According to GGA-PBEsol, orthorhombic MoGaB [Cmcm] has a PBEsol orientation-averaged coefficient of linear thermal expansion α at 300 K in the full quasiharmonic approximation of 8.6 ppm/K and a proportion of the expansion from γ > 0 modes offset by γ < 0 modes at 300 K in PBEsol of 0.0 %. Experimentally, Cd(IO3)2 (P212121) has a highest zone-centre phonon of 813 cm⁻¹ (powder, 35 K, infrared absorbance). According to r²SCAN, ε-Cd(IO3)2 (remark: without LO-TO splitting) has a highest-frequency Γ mode without LO–TO splitting of 812 cm^-1. At the r²SCAN level, orthorhombic GaVO4 [Cmcm] shows a density of 4.46 g/cm^3, an energy relative to competing phases of -15 meV/atom and an atomization energy per atom of 5.48 eV atom⁻¹. According to r²SCAN, AgCuSnS3 [Cc] has a density of 4.85 g/cm^3, an energy relative to competing phases of 14 meV/atom and an atomization energy per atom of 3.51 eV atom⁻¹. According to r2SCAN+rVV10, orthorhombic PbICl [Pnma] has a formation energy from the elements of -1.1 eV atom⁻¹. At the r²SCAN level, Ga3AsS2 [P3m1] shows a m_e* of 0.20 m₀. At the r²SCAN level, Sr2MgNi3N3 [Amm2] shows a density of 4.82 g/cm^3 and an atomization energy per atom of 4.26 eV atom⁻¹. According to r²SCAN, LaOsN [P42/mmc] has an atomic volume of 18 Å³/atom. At the r2SCAN+rVV10 level, anti-Ruddlesden–Popper Ba4As2O [I4/mmm] shows an atomic volume of 32 Å³/atom. At the DD-r2SCANH with spin-orbit coupling level, monoclinic Hf3SiO8 [Cm] shows a computed energy gap of 7.2 eV. At the HSE level, defect chalcopyrite CdGa2Te4 [I-4] shows a computed E_g (direct) of 1.95 eV. At the r²SCAN level, cubic Li2SrAl [Fm-3m] shows an atomic volume of 24 Å³/atom. According to r²SCAN, beta-PtO2 [Pnnm] (temperature: 300) has a lattice contribution to the thermal conductivity at 300 K, maximized over direction (Boltzmann equation, r2SCAN functional) of 192.15 W m⁻¹ K⁻¹, a r2SCAN BTE phonon thermal conductivity κ_ph in the direction of poorest heat conduction at 300 K of 88.61 W m⁻¹ K⁻¹, a lattice thermal conductivity anisotropy ratio κ_max/κ_min at 300 K (BTE, r2SCAN) of 2.17, an isotopically pure average lattice thermal conductivity at 300 K (r2SCAN, BTE) of 129.26 W m⁻¹ K⁻¹, a mean relative spectral width of the phonon modes at 300 K from Boltzmann transport theory at the r²SCAN level of 0.3 % and a thermal-conductivity-weighted median phonon mean free path at 300 K from r2SCAN BTE calculations of 154.3 nm. At the GGA-PBEsol level, orthorhombic YRuSi [Pnma] shows a minimum directional plasma frequency of 2.04 eV, a maximum plasma frequency over all directions of 3.64 eV, an rms Fermi velocity of 2.64 10⁵ m/s, a ρλ product of 16.7 10⁻¹⁶ Ω m², a best-axis resistivity scaling figure of merit ρ_0 × λ of 11.9 10⁻¹⁶ Ω m² and a highest ρλ among the transport axes of 28.6 10⁻¹⁶ Ω m². Experimentally, TeO2 (amorphous) has an optical gap of 3.37 eV. At the DD-RSH-CAM with spin-orbit coupling level, orthorhombic TeO2 [Fdd2] shows a computed energy gap of 5.6 eV. At the r²SCAN level, C40 TaSi2 [P6222] shows a net magnetization of 0.0 Bohr magnetons per atom.